First-principles data

1. beta-CsBiS₂ (No. 14): G0W0 with spin-orbit coupling calculated band gap Eg 2.55 eV [experiment: band gap = 1.43 eV (β, CsSbS2 type)]
2. Er1 Ga3 (No. 221): DFT (PBE) ΔHf -0.51 eV atom⁻¹ [experiment: formation enthalpy = -206.4 kJ/mol (high-temperature direct synthesis calorimetry)]
3. Ge1 I2 Y2 (No. 166), temperature: 600, doping: 20: a constant relaxation time in r2SCAN with spin-orbit coupling Seebeck coefficient at 600 K and an electron concentration of 10²⁰ cm⁻³ in the constant relaxation time approximation -239 μV/K, Seebeck coefficient at 600 K and a hole concentration of 10²⁰ cm⁻³ in the constant relaxation time approximation 182 μV/K
4. skutterudite Rh₂Ge₃Se₃: r2SCAN+rVV10 cell volume per atom 19.6 Å³/atom
5. H3 Li2 Pd3 (No. 139): DFT (r2SCAN) net magnetization 0.00 Bohr magnetons per atom
6. B4 Ti1 V1 (No. 71): DFT (r2SCAN) net magnetization 0.00 Bohr magnetons per atom
7. HoVO4 (I41/a): hybrid DFT (HSE06) (remark: 4f levels left out) calculated smallest direct gap 4.31 eV [experiment: HoVO4 (I41/amd): band gap = 3.79 eV (optical absorption)]
8. K1 O6 Sr1 Ta2 (No. 123): DFT (PBE) ΔHf -2.80 eV atom⁻¹
9. Ba2 Cu2 Hf1 Se5 (No. 12): r2SCAN+rVV10 ΔHf -1.51 eV atom⁻¹
10. Br6 Na2 Pd1 (No. 162): r2SCAN+rVV10 density ρ 4.27 g/cm^3, decomposition energy ΔEd (compound minus competing phases) 124 meV per atom, cohesive energy (E_coh) 2.58 eV atom⁻¹
11. Li1 Os1 V2 (No. 225): DFT (r2SCAN) density ρ 9.16 g/cm^3, cohesive energy (E_coh) 4.78 eV atom⁻¹, DOS at EF 0.722 per eV per atom
12. As1 Rh2 Sb1 Sr1 (No. 107): isotropic Eliashberg theory in PBEsol isotropic Migdal–Eliashberg critical temperature 1.5 K